Computed values

Formula, Theory, Bulk modulus [GPa], measured
zircon-type CeVO₄, r2SCAN+rVV10, 112, "bulk modulus 125 GPa (zircon, powder, 300 K, high-pressure synchrotron XRD)"